wurtzite AlN with Sc on 16.7% of the cation sites, with the dopants confined to every second basal plane, stress-free, Al40Sc8N48 cell
functional: DFT-HSE06
lattice constant a: 3.179 Å
lattice constant c: 5.011 Å

layered hexagonal GaN doped with 16.7 cat% Sc, held flat, clamped to the wurtzite phase's (0001) plane at 0% biaxial strain, one quasi-random Ga40Sc8N48 cell
functional: DFT (LDA)
remark: not checked against measurements
lattice constant a: 3.208 Å
lattice constant c: 4.890 Å

w-Al0.75Sc0.25N with 12.5% Si and 4.17% compensating vacancies on the cation sublattice, stress-free, one quasi-random Al28Sc12Si6N48 cell
functional: DFT-HSE06
remark: not checked against measurements
lattice constant a: 3.225 Å
lattice constant c: 4.912 Å

vacancy-compensated Mg-doped Pca2₁ HfO2, Mg on 9.38% of cation sites and vacancies on 4.69% of O sites, stress-free, one quasi-random Hf29Mg3O61 cell
functional: DFT-r2SCAN
remark: not checked against measurements
lattice constant a: 5.204 Å
lattice constant b: 5.032 Å
lattice constant c: 5.064 Å

GaN in the NaCl (B1) structure containing 16.7% zinc and 16.7% titanium on the metal sites, stress-free, one quasi-random Ga32Zn8Ti8N48 cell
functional: r2SCAN+rVV10
remark: not checked against measurements
lattice constant a: 4.239 Å

polar o-Hf0.25Zr0.75O2 with 3.12% of the cations replaced by Ge, stress-free, one quasi-random Zr24Hf7GeO64 cell
functional: DFT-HSE06
remark: not checked against measurements
lattice constant a: 5.278 Å
lattice constant b: 5.041 Å
lattice constant c: 5.072 Å

w-ZnO with 8.33% La and 4.17% compensating vacancies on the cation sublattice, stress-free, one quasi-random Zn42La4O48 cell
functional: DFT-PBEsol
remark: not checked against measurements
lattice constant a: 3.246 Å
lattice constant c: 5.304 Å

BaSi [Cmcm], axes c < a < b
functional: DFT-r2SCAN
lattice constant a: 5.061 Å
lattice constant b: 12.059 Å
lattice constant c: 4.145 Å
experiment: a = 5.028, b = 11.929, c = 4.131 Å (diffraction, on the paper's own axes)

wurtzite-structure AlN containing 8.33 at.% calcium and 8.33 at.% tin relative to total cations, stress-free, one quasi-random Al40Ca4Sn4N48 cell
functional: r2SCAN+rVV10
remark: not checked against measurements
lattice constant a: 3.190 Å
lattice constant c: 5.090 Å

wurtzite GaN with Be on 8.33% of the cation sites and O on 8.33% of the anion sites, stress-free, one quasi-random Ga44Be4N44O4 cell
functional: DFT-PBEsol
remark: not checked against measurements
lattice constant a: 3.155 Å
lattice constant c: 5.132 Å

rutile TiO2 with 2 Y for Ti and 1 O vacancy in 8 formula units, lowest arrangement found, (110) film clamped to the lattice of MoO2, space group C2, the ideal rutile cell's axes a ≤ b
functional: DFT-PBEsol
remark: not checked against measurements; the rutile cell is partly reconstructed; functionals give different space groups; for one orientation of the dopants
lattice constant a: 5.160 Å
lattice constant b: 5.160 Å
lattice constant c: 2.779 Å
volume per formula unit: 36.15 Å³
largest deviation of a cell angle from 90°: 12.2 degrees

polar o-HfO2 with 18.8% of the cations replaced by Ce, stress-free, one quasi-random Hf26Ce6O64 cell
functional: DFT (LDA)
lattice constant a: 5.229 Å
lattice constant b: 5.068 Å
lattice constant c: 5.087 Å

wurtzite Al0.67Sc0.33N with Ga on 33.3% of the cation sites, stress-free, one quasi-random Sc16Al16Ga16N48 cell
functional: r2SCAN+rVV10
lattice constant a: 3.278 Å
lattice constant c: 5.102 Å

Lu/Ta co-substituted Pca2₁ HfO2 (Lu on 6.25% of cation sites, Ta on 6.25% of cation sites), stress-free, one quasi-random Hf28Lu2Ta2O64 cell
functional: DFT-PBEsol
remark: not checked against measurements
lattice constant a: 5.231 Å
lattice constant b: 5.022 Å
lattice constant c: 5.047 Å

layered hexagonal (held flat) AlN with Mg on 12.5% of the cation sites and Hf on 12.5% of the cation sites, stress-free, one quasi-random Al36Mg6Hf6N48 cell
functional: DFT (LDA)
remark: not checked against measurements
lattice constant a: 3.363 Å
lattice constant c: 4.209 Å

In2LiRh [Fm-3m, no. 225]
functional: RPBE
lattice constant a: 6.592 Å

B2CLu [Pbam, no. 55], axes c < a < b
functional: DFT-r2SCAN
lattice constant a: 6.664 Å
lattice constant b: 6.769 Å
lattice constant c: 3.575 Å
experiment: a = 6.743 Å (single-crystal and powder X-ray diffraction, on the paper's own axes)

wurtzite AlN with Mg on 6.25% of the cation sites and compensating vacancies on 2.08% of the N sites, stress-free, one quasi-random Al45Mg3N47 cell
functional: DFT-r2SCAN
remark: not checked against measurements
lattice constant a: 3.132 Å
lattice constant c: 4.996 Å

polar o-Hf0.5Zr0.5O2 with 6.25% of the cations replaced by Si, stress-free, one quasi-random Hf15Zr15Si2O64 cell
functional: DFT-PBEsol
remark: not checked against measurements
lattice constant a: 5.283 Å
lattice constant b: 5.018 Å
lattice constant c: 5.035 Å

vacancy-compensated In-doped Pca2₁ ZrO2, In on 12.5% of cation sites and vacancies on 3.12% of O sites, stress-free, one quasi-random Zr28In4O62 cell
functional: DFT-r2SCAN
remark: not checked against measurements
lattice constant a: 5.284 Å
lattice constant b: 5.092 Å
lattice constant c: 5.122 Å

layered hexagonal (held flat) GaN with La on 8.33% of the cation sites, clamped to the wurtzite phase's (0001) plane at +3% biaxial strain, one quasi-random Ga44La4N48 cell
functional: DFT-PBEsol
remark: not checked against measurements
lattice constant a: 3.350 Å
lattice constant c: 4.897 Å

vacancy-compensated Al-doped Pca2₁ HfO2, Al on 18.8% of cation sites and vacancies on 4.69% of O sites, stress-free, one quasi-random Hf26Al6O61 cell
functional: DFT-PBEsol
remark: not checked against measurements; the polar phase is strongly distorted
lattice constant a: 5.196 Å
lattice constant b: 4.957 Å
lattice constant c: 5.016 Å

vacancy-compensated Ga-doped Pca2₁ Hf0.5Zr0.5O2, Ga on 6.25% of cation sites and vacancies on 1.56% of O sites, stress-free, one quasi-random Hf15Zr15Ga2O63 cell
functional: DFT-HSE06
remark: not checked against measurements
lattice constant a: 5.256 Å
lattice constant b: 5.033 Å
lattice constant c: 5.068 Å

C49 TiSi2 [Cmcm]
functional: RPBE
lattice constant a: 3.5697 Å
lattice constant b: 13.6729 Å
lattice constant c: 3.5987 Å
experiment: TiSi2 (Cmcm): a = 3.55, b = 13.49, c = 3.55 Å (film, X-ray diffraction, on the paper's own axes)

layered hexagonal (held flat) Al0.67Sc0.33N with La on 8.33% of the cation sites, clamped to the wurtzite phase's (0001) plane at +2% biaxial strain, one quasi-random Al28Sc16La4N48 cell
functional: DFT-PBEsol
remark: not checked against measurements
lattice constant a: 3.400 Å
lattice constant c: 4.552 Å

B-doped wurtzite GaN with B on 12.5% of cation sites, stress-free, one quasi-random Ga42B6N48 cell
functional: DFT-r2SCAN
remark: not checked against measurements
lattice constant a: 3.105 Å
lattice constant c: 5.067 Å

random zinc-blende Ga0.75Al0.25P alloy
functional: DFT-r2SCAN
lattice constant a: 5.459 Å
mean Al-P bond length: 2.366 Å
mean Ga-P bond length: 2.363 Å

vacancy-compensated Sr-doped Pca2₁ Hf0.5Zr0.5O2, Sr on 6.25% of cation sites and vacancies on 3.12% of O sites, (111) film at +2% biaxial strain, one quasi-random Hf15Zr15Sr2O62 cell
functional: DFT-r2SCAN
remark: not checked against measurements; the polar phase is strongly distorted
lattice constant a: 5.283 Å
lattice constant b: 5.106 Å
lattice constant c: 5.167 Å

Sc-doped wurtzite GaN with Sc on 41.7% of cation sites, (0001) film at +2% biaxial strain, one quasi-random Ga28Sc20N48 cell
functional: DFT-r2SCAN
remark: not checked against measurements
lattice constant a: 3.404 Å
lattice constant c: 5.065 Å

wurtzite-structure AlN containing 25 at.% magnesium and 25 at.% silicon relative to total cations, stress-free, one quasi-random Al24Mg12Si12N48 cell
functional: DFT-HSE06
remark: not checked against measurements
lattice constant a: 3.125 Å
lattice constant c: 4.977 Å

wz-AlN:Sc (50 at.% of cations) with Sc in unbroken [0001] columns, stress-free, Al24Sc24N48 cell
functional: r2SCAN+rVV10
lattice constant a: 3.366 Å
lattice constant c: 4.894 Å

La3HfSb5 [P63/mcm]
functional: DFT-r2SCAN
remark: without dispersion, so weakly bound layers or chains may lie too far apart
lattice constant a: 9.661 Å
lattice constant c: 6.411 Å
experiment: a = 9.577 Å (295 K, powder X-ray diffraction)